First-principles data

With DFT (r2SCAN), we obtain for tetragonal tin(II) sulfide(100) surface (space group I4/m) (11.1 Å film) a conduction band minimum below the vacuum level of 3.83 eV. Measurements on SnS (orthorhombic (GeS-type, Pnma)) find an electron affinity of 3.78 eV ((100) face, photoemission plus optical absorption).